Computed values

[Stillinger-Weber (force field)] wurtzite HgTe in P63mc: second-order elastic constant C44 = 13.02 GPa, Voigt-Reuss-Hill Poisson ratio ν_VRH = 0.347, longitudinal acoustic velocity (polycrystalline average) = 2.759 km s⁻¹, speed of sound (shear waves, polycrystal) = 1.336 km s⁻¹, Debye characteristic temperature from elastic data = 138.4 K [expt.: HgTe (F-43m): Poisson's ratio = 0.344 (isotropic average of measured elastic constants), longitudinal speed of sound = 2.76 km/s (298 K), Debye temperature = 138 K]
[PET-MAD-S 1.6 (machine-learned potential)] W2Rh3Zn in #123: second-order elastic constant C44 = 135.6 GPa, Voigt-Reuss-Hill Poisson ratio ν_VRH = 0.303, longitudinal acoustic velocity (polycrystalline average) = 5.035 km s⁻¹, speed of sound (shear waves, polycrystal) = 2.674 km s⁻¹, Debye characteristic temperature from elastic data = 367.4 K